DFT results

Experimentally, B1 Cl1 Mg2 N2 (Pbca) has a volume of 14.26 Å³/atom (diffraction). At the MACE-MPA-0 (machine-learned potential) level, B1 Cl1 Mg2 N2 in C2/c shows a volume of 15.4 Å^3/atom. According to PBEsol, Ca2CdO3 in Immm has a volume of 13.3 Å^3/atom.